First-principles data

At the r2SCAN level, AcTcGe3 (space group Pm-3n) (remark: the magnetic order is undecided) shows a maximum local moment m_max of 0.07 μ_B, a magnetization of 0.01 T, a magnitude of the spin polarization at the Fermi level of 1 % and an energy gain of the FM state over the most stable alternative spin configuration of 0.0 meV per magnetic atom. According to r2SCAN, CeNb3O9 (space group Pmma) has a maximum local moment m_max of 0.82 μ_B, a magnetization of 0.00 T and an energy gain of the FM state over the most stable alternative spin configuration of -6 meV per magnetic atom. At the r2SCAN level, Mn5AlB6 (space group P21/m) shows a maximum local moment m_max of 2.11 μ_B, a magnetization of 1.08 T, a magnitude of the spin polarization at the Fermi level of 17 % and an energy gain of the FM state over the most stable alternative spin configuration of 19 meV per magnetic atom. At the r2SCAN level, La47MgNi15N (space group Cm) (remark: the magnetic order is undecided) shows a maximum local moment m_max of 0.08 μ_B, a magnetization of 0.00 T and a magnitude of the spin polarization at the Fermi level of 1 %. According to r2SCAN+rVV10, Ti6PdZn (space group Pmna) (remark: the magnetic order is undecided) has a maximum local moment m_max of 0.33 μ_B, a magnetization of 0.00 T, a magnitude of the spin polarization at the Fermi level of 0.00 % and an energy gain of the FM state over the most stable alternative spin configuration of -4 meV per magnetic atom. Experiment gives FePd3 (AuCu3 type, Pm-3m) an ordered moment of 2.73 μB (for Fe, literature value, atomic order possibly incomplete). Experiment gives FePd3 (Pm-3m) a saturation moment per atom of 1.1 μB (magnetic induction). At the r2SCAN level, FePd3 (space group I4/mmm) shows a maximum local moment m_max of 3.52 μ_B, a magnetization of 0.85 T, a magnitude of the spin polarization at the Fermi level of 33 % and an energy gain of the FM state over the most stable alternative spin configuration of 124 meV per magnetic atom. According to r2SCAN+U, Mg12Ni23VO36 (space group Cm) has a maximum local moment m_max of 2.23 μ_B, a magnetization of 0.09 T and an energy gain of the FM state over the most stable alternative spin configuration of -69 meV per magnetic atom. According to r2SCAN, Fe2TiSi (space group Cm) has a maximum local moment m_max of 2.95 μ_B, a magnetization of 0.73 T, a magnitude of the spin polarization at the Fermi level of 21 % and an energy gain of the FM state over the most stable alternative spin configuration of 12 meV per magnetic atom. At the r2SCAN+rVV10 level, Cs3Pd4Sn2 (space group Fmm2) (remark: the magnetic order is undecided) shows a maximum local moment m_max of 0.06 μ_B, a magnetization of 0.02 T and a magnitude of the spin polarization at the Fermi level of 5 %. At the r2SCAN level, Ni2VPb (space group Pmmn) shows a maximum local moment m_max of 1.28 μ_B, a magnetization of 0.00 T, a magnitude of the spin polarization at the Fermi level of 0.00 % and an energy gain of the FM state over the most stable alternative spin configuration of -41.3 meV per magnetic atom. At the r2SCAN level, LaCu6Ti8O24 (space group Pm-3) (remark: the magnetic order is undecided) shows a maximum local moment m_max of 0.64 μ_B, a magnetization of 0.03 T, a magnitude of the spin polarization at the Fermi level of 100 % and an energy gain of the FM state over the most stable alternative spin configuration of -2 meV per magnetic atom. According to r2SCAN, Li3Ca8Co5Si8O32 (space group P-1) (remark: the magnetic order is undecided) has a maximum local moment m_max of 2.78 μ_B, a magnetization of 0.07 T, a magnitude of the spin polarization at the Fermi level of 34 % and an energy gain of the FM state over the most stable alternative spin configuration of -5.7 meV per magnetic atom. At the r2SCAN+U+rVV10 level, Co8AlTi3TcSi16O51 (space group P1) (remark: the magnetic order is undecided) shows a maximum local moment m_max of 2.57 μ_B, a magnetization of 0.22 T and an energy gain of the FM state over the most stable alternative spin configuration of 0.0 meV per magnetic atom. According to r2SCAN, Mn3Fe2Si3 (space group P63/mcm) has a maximum local moment m_max of 3.21 μ_B, a magnetization of 1.55 T, a magnitude of the spin polarization at the Fermi level of 22 % and an energy gain of the FM state over the most stable alternative spin configuration of 18 meV per magnetic atom. At the r2SCAN level, SmCo2P2 (space group P4/nmm) (remark: 4f moments left out; the magnetic order is undecided) shows a maximum local moment m_max of 0.81 μ_B, a magnetization of 0.12 T, a magnitude of the spin polarization at the Fermi level of 4 % and an energy gain of the FM state over the most stable alternative spin configuration of 2 meV per magnetic atom. At the r2SCAN+U+rVV10 level, TlNi2GeO3(AsO4) (space group R-3) shows a maximum local moment m_max of 1.72 μ_B, a magnetization of 0.00 T and an energy gain of the FM state over the most stable alternative spin configuration of -2 meV per magnetic atom. According to r2SCAN+rVV10, HgZn34PtTe36 (space group Cm) (remark: the magnetic order is undecided) has a maximum local moment m_max of 0.62 μ_B and a magnetization of 0.01 T. According to PBEsol, Ca8Pa7TeF48 (space group Fm-3m) (remark: the magnetic order is undecided) has a maximum local moment m_max of 0.77 μ_B, a magnetization of 0.06 T and an energy gain of the FM state over the most stable alternative spin configuration of 0.0 meV per magnetic atom. According to r2SCAN+rVV10, Li4Hg29Mn2Se32 (space group Cmm2) (remark: the magnetic order is undecided) has a maximum local moment m_max of 4.25 μ_B, a magnetization of 0.00 T and a magnitude of the spin polarization at the Fermi level of 0.00 %. According to r2SCAN+U, Co8UO4(SO4)7 (space group Cmm2) has a maximum local moment m_max of 2.61 μ_B, a magnetization of 0.00 T and an energy gain of the FM state over the most stable alternative spin configuration of -6 meV per magnetic atom. At the r2SCAN+U level, Cu7HgW8O32 (space group C2) shows a maximum local moment m_max of 0.75 μ_B, a magnetization of 0.02 T and an energy gain of the FM state over the most stable alternative spin configuration of -4 meV per magnetic atom. When MnCoRhSb (alloy, F-43m) is measured, the saturation moment per atom is 1.375 μB (5 K, SQUID magnetometry). According to r2SCAN, MnCoRhSb (space group P4/nmm) has a maximum local moment m_max of 3.84 μ_B, a magnetization of 1.20 T, a magnitude of the spin polarization at the Fermi level of 97 % and an energy gain of the FM state over the most stable alternative spin configuration of 87 meV per magnetic atom. According to r2SCAN+U, Cs2KCrF6 (space group Fm-3m) (remark: the magnetic order is undecided) has a maximum local moment m_max of 2.42 μ_B, a magnetization of 0.19 T and an energy gain of the FM state over the most stable alternative spin configuration of 0.0 meV per magnetic atom. According to r2SCAN, CoPd2 (space group P63/mmc) has a maximum local moment m_max of 2.26 μ_B, a magnetization of 0.77 T, a magnitude of the spin polarization at the Fermi level of 71 % and an energy gain of the FM state over the most stable alternative spin configuration of 7.9 meV per magnetic atom.